{"compound": "In4Ga3P2As5", "space_group": "R3m, No. 160", "system": "+2.4% biaxial strain in the (0001) plane", "method": "MACE-MPA-0 (machine-learned potential)", "strain energy per atom [meV/atom]": 10.26, "average of the two in-plane principal stresses (tension taken as positive) [GPa]": 2.519}
{"compound": "ordered W0.5Mo0.5", "space_group": "Cmmm, No. 65", "method": "CHGNet 0.3.0 (machine-learned potential)", "remark": "without LO-TO splitting", "top zone-centre optical mode [cm-1]": 163}
{"compound": "AgPd", "space_group": "P3m1, No. 156", "system": "+2.4% biaxial strain in the (11-20) plane", "method": "AM05", "average volume per atom [Å3/atom]": 16.0}
{"compound": "AlSb", "space_group": "Cmcm, No. 63", "method": "PBEsol", "mean density of states in a window of roughly ±0.4 eV centred on EF [states/eV per atom]": 0.323, "energy relative to zinc blende [meV/atom]": 144.4}
{"compound": "ScAlO3", "space_group": "R3c", "experiment": "ScAlO3 (orthorhombic perovskite, Pnma): bulk modulus 218 GPa (298 K)", "method": "PBE", "bulk modulus B [GPa]": 178}
{"compound": "InAlBi2", "space_group": "R3m", "system": "+1.6% biaxial strain in the (0001) plane, other dimensions held", "method": "PBEsol", "mean nearest-neighbor separation [Å]": 2.811, "distance from indium to the closest atom in its first coordination shell [Å]": 2.895, "first-shell In bond distance (max.) [Å]": 2.920}
{"compound": "ordered W0.25Mo0.75O3", "space_group": "Pm, No. 6", "system": "+4.5% biaxial strain in the (001) plane", "method": "HSE06@PBE", "theoretical bandgap energy [eV]": 3.61}
{"compound": "Li2TiMoO6", "space_group": "R3, No. 146", "method": "PBE", "minimum optical phonon frequency ω_min at the Γ point (imaginary modes negative) [cm-1]": 153.1, "average high-frequency dielectric constant": 5.767, "long-wavelength index of refraction (isotropic average)": 2.401, "refractive index difference ne − no": -0.124}
{"compound": "Ba2Ni5Ge4", "space_group": "C2/m", "experiment": "a = 12.523, b = 4.056, c = 9.503 Å (on the paper's own axes)", "method": "PBE", "unit-cell parameter a [Å]": 12.55, "lattice parameter b [Å]": 4.070, "lattice parameter c [Å]": 9.482, "cell angle beta (conventional cell) [degrees]": 118.4}
{"compound": "4H-ZnS", "space_group": "P6_3mc, No. 186", "system": "started as P63mc (form 2)", "experiment": "ZnS (F-43m): formation enthalpy -206 kJ/mol (298 K, thermochemical tables)", "method": "LDA", "remark": "doubtful: it includes the strain energy of another functional's geometry", "heat of formation [eV/atom]": -0.90}
{"compound": "BaPbAl4Te8", "space_group": "P422, No. 89", "method": "PET-MAD-S 1.6 (machine-learned potential)", "average volume per atom [Å3/atom]": 34.2}
{"compound": "ordered GaTe0.5Se0.5", "space_group": "R3m, No. 160", "system": "-1.5% biaxial strain in the (0001) plane", "method": "MACE-MPA-0+D3(BJ) (machine-learned potential)", "strain energy per atom [meV/atom]": 3.225, "average of the two in-plane principal stresses (tension taken as positive) [GPa]": -1.298}